{"compound": "trigonal Hg3S2Te", "space_group": "P3m1", "method": "Stillinger-Weber (force field)", "G_VRH [GPa]": 17.57, "aggregate Young's modulus Y (VRH) [GPa]": 47.69, "C11 [GPa]": 77.15, "C12 [GPa]": 43.34, "C13 [GPa]": 43.02, "C33 [GPa]": 90.27}
{"compound": "cubic CsRbMnH6", "space_group": "F-43m", "system": "constrained to the CsKMnH6 lattice", "method": "PET-OMat-S+D3(BJ) (machine-learned potential)", "G_VRH [GPa]": 5.42, "aggregate Young's modulus Y (VRH) [GPa]": 14.74, "C11 [GPa]": 24.51, "C12 [GPa]": 13.99, "C44 [GPa]": 5.53}
{"compound": "trigonal HfTiVN3", "space_group": "P-3m1", "method": "PET-OMAD-S (machine-learned potential)", "G_VRH [GPa]": 143.4, "aggregate Young's modulus Y (VRH) [GPa]": 366.1, "C11 [GPa]": 456.5, "C12 [GPa]": 166.0, "C13 [GPa]": 199.4, "C33 [GPa]": 410.8}
{"compound": "zinc-blende HgSe", "space_group": "F-43m", "method": "DFT-PBEsol", "G_VRH [GPa]": 14.17, "aggregate Young's modulus Y (VRH) [GPa]": 38.93, "C11 [GPa]": 61.17, "C12 [GPa]": 46.64, "C44 [GPa]": 22.10, "ν_H": 0.374, "experiment": "shear modulus = 14.8 GPa (isotropic average of measured elastic constants), C11 = 59.5 GPa (300 K, 10 MHz ultrasonic pulse-echo), C12 = 44 GPa (cubic), C44 = 22.7 GPa (zinc blende, 292 K, ultrasound), Poisson's ratio = 0.361 (isotropic average of measured elastic constants)"}
{"compound": "cubic TiGe", "space_group": "F-43m", "system": "constrained to the SnGe lattice", "method": "DFT-PBE", "G_VRH [GPa]": 6.28, "aggregate Young's modulus Y (VRH) [GPa]": 17.48, "C11 [GPa]": 33.67, "C12 [GPa]": 23.87, "C44 [GPa]": 7.41}
{"compound": "beta-HgS", "space_group": "F-43m", "method": "DFT-PBE", "G_VRH [GPa]": 15.74, "aggregate Young's modulus Y (VRH) [GPa]": 42.75, "C11 [GPa]": 61.23, "C12 [GPa]": 44.72, "C44 [GPa]": 24.21, "ν_H": 0.358, "experiment": "C11 = 81.3 GPa (β, 300 K), C12 = 62.2 GPa (cubic), C44 = 26.4 GPa (β, 300 K)"}
{"compound": "C2Ge5Si5", "space_group": "P3m1", "method": "GFN1-xTB (tight binding)", "G_VRH [GPa]": 21.24, "aggregate Young's modulus Y (VRH) [GPa]": 59.11, "C11 [GPa]": 121.6, "C12 [GPa]": 87.30, "C13 [GPa]": 52.20, "C33 [GPa]": 192.6}
{"compound": "Ga7P6As", "space_group": "Cm", "method": "GFN1-xTB (tight binding)", "G_VRH [GPa]": 36.74, "aggregate Young's modulus Y (VRH) [GPa]": 93.23, "ν_H": 0.269, "empirically estimated Vickers hardness [GPa]": 5.548, "polycrystalline longitudinal sound velocity [km/s]": 5.449, "S-wave velocity of the polycrystalline material [km/s]": 3.064}
{"compound": "MgZnSe2", "space_group": "R-3m", "method": "PET-OMat-S+D3(BJ) (machine-learned potential)", "remark": "doubtful: the cell is unstable against strain in DFT", "G_VRH [GPa]": 34.23, "aggregate Young's modulus Y (VRH) [GPa]": 89.60, "ν_H": 0.309, "polycrystalline longitudinal sound velocity [km/s]": 4.825, "S-wave velocity of the polycrystalline material [km/s]": 2.537, "Debye temperature derived from elastic moduli [K]": 314.7}
{"compound": "trigonal GaAlAs2", "space_group": "P3m1", "method": "PET-OMat-S (machine-learned potential)", "G_VRH [GPa]": 39.38, "aggregate Young's modulus Y (VRH) [GPa]": 97.80, "C11 [GPa]": 120.3, "C12 [GPa]": 41.98, "C13 [GPa]": 26.43, "C33 [GPa]": 137.6}
{"compound": "orthorhombic HfFeCoNi", "space_group": "Pmm2", "method": "MACE-MPA-0 (machine-learned potential)", "G_VRH [GPa]": 44.59, "aggregate Young's modulus Y (VRH) [GPa]": 121.7, "ν_H": 0.365}
{"compound": "orthorhombic Ni5AuSn2", "space_group": "Amm2", "method": "PET-OMat-S (machine-learned potential)", "G_VRH [GPa]": 51.92, "aggregate Young's modulus Y (VRH) [GPa]": 140.1}
{"compound": "LiBaH3", "space_group": "Pm-3m", "method": "DFT-PBE", "G_VRH [GPa]": 40.42, "aggregate Young's modulus Y (VRH) [GPa]": 89.54, "C11 [GPa]": 89.48, "C12 [GPa]": 12.31, "C44 [GPa]": 41.69}
{"compound": "rhombohedral YInO3", "space_group": "R32", "method": "DFT-PBE", "G_VRH [GPa]": 57.15, "aggregate Young's modulus Y (VRH) [GPa]": 151.3, "C11 [GPa]": 242.6, "C12 [GPa]": 123.2, "C13 [GPa]": 98.02}
{"compound": "tetragonal LaYAl2O6", "space_group": "P4/mmm", "method": "SevenNet-0 (machine-learned potential)", "G_VRH [GPa]": 108.0, "aggregate Young's modulus Y (VRH) [GPa]": 273.2, "C11 [GPa]": 324.9, "C12 [GPa]": 130.3, "C13 [GPa]": 125.3, "C33 [GPa]": 328.7}
{"compound": "NaTaSeS", "space_group": "P-6m2", "method": "DFT (LDA)", "G_VRH [GPa]": 53.08, "aggregate Young's modulus Y (VRH) [GPa]": 131.4, "C11 [GPa]": 175.0, "C12 [GPa]": 48.17, "C13 [GPa]": 43.87}